Calculated properties

CuAl2-type Ta2Ni (I4/mcm) was studied in PBE, where its volume equals 15.7 Å³ per atom. When Ta2Ni (I4/mcm) is measured, the volume is 15.69 Å³/atom (diffraction).
An atomically thin sheet of WSeTe (Pnnm) (1L) was studied in LDA, where its ionization energy equals 5.04 eV.
A (10-10)-oriented surface of hcp Au (P63/mmc) (5.0 Å thick film) was studied in PBE, where its density of states within about 0.4 eV of the Fermi level equals 0.279 states/eV per atom.
Within rev-vdW-DF2, TiNbSi4 (Amm2) is found to have a density of states within about 0.2 eV of the Fermi level of 0.413 states/eV per atom.
Within PET-OMat-S (machine-learned potential), Cr2PAs (Pmn21) is found to have a lowest optical phonon at the zone centre (negative if imaginary) of 146.7 cm⁻¹.
Pb substituting for Al in Ga3AlO6 (R3) (1 in 4) was studied in PW91, where its theoretical widest gap near the Fermi level equals 1.383 eV and its theoretical gap between filled and empty levels equals 0.000 eV. Experiment gives Al0.5Ga1.5O3 (alloy, monoclinic beta, C2/m) a band gap of 5.15 eV (film, XPS energy loss onset).
A (010)-oriented surface of ordered W0.75Mo0.25Si2 (Cmmm) (7.8 Å thick film) was studied in r2SCAN, where its density of states within about 0.2 eV of the Fermi level equals 0.505 states/eV per atom.
Within PET-OMAD-S (machine-learned potential), CaZn2As2 (P-3m1) is found to have a formation energy of -0.65 eV per atom.
Within PBE+D3(BJ), an atomically thin sheet of V2O2ClBr (Pmm2) (2-layer) is found to have a magnetic moment of 0.67 μB per atom.
Cs2Mg2BrCl2I3 (Pm) was studied in PBE0@PBE, where its theoretical band gap equals 5.56 eV.
An atomically thin sheet of NiSBr (Pmmn) (1L) was studied in LDA, where its work function equals 5.67 eV.
Within MACE-MPA-0+D3(BJ) (machine-learned potential), a neutral vacancy on the sulfur sublattice (site 3 of 4) in ordered In0.25Ga0.75S (P3m1) (32-atom supercell, elemental reference states) is found to have a formation energy of 3.14 eV.
A (110)-oriented surface of ordered Ga0.5Al0.5N (P4/mmm) (10.4 Å thick film) was studied in PBE, where its electron affinity equals 3.57 eV.
SnSeS (Imma) was studied in HSE06@PBE, where its theoretical smallest direct gap equals 1.057 eV.
Within PET-MAD-S 1.6 (machine-learned potential), an arsenic-on-tin substitution (site 1 of 2) in Ag-Hg-Sn compound Ag5HgSn2 (Pm) (1/8 substitution) is found to have a substitution energy of 0.37 eV.
Within MACE-MPA-0 (machine-learned potential), MgSiO3 (C2/m) is found to have a shear modulus (Hill average) of 80.36 GPa, a Young's modulus (Hill average) of 198.1 GPa, a Poisson's ratio (Hill average) of 0.233, a longitudinal speed of sound in a polycrystal of 8.492 km/s, a transverse speed of sound in a polycrystal of 5.011 km/s and an elastic Debye temperature of 756.9 K. In the lab, MgSiO3 (Pbca) shows a Debye temperature of 732 K (single crystal, from elastic constants, mean sound speed from measured single-crystal elastic constants). In the lab, MgSiO3 (orthorhombic) shows a Poisson's ratio of 0.216 (single crystal, 298 K, Hill average from single-crystal elastic constants, Brillouin scattering) and a longitudinal speed of sound of 8.078 km/s (single crystal, 298 K, Hill average from single-crystal elastic constants, Brillouin scattering). In the lab, MgSiO3 (perovskite) shows a shear modulus of 177 GPa (single crystal, aggregate average, Brillouin spectroscopy). In the lab, MgSiO3 (perovskite, Pnma) shows a transverse speed of sound of 6.69 km/s (298 K, isotropic average). In the lab, MgSiO3 (phase not stated) shows a Young's modulus of 90 GPa (ceramic).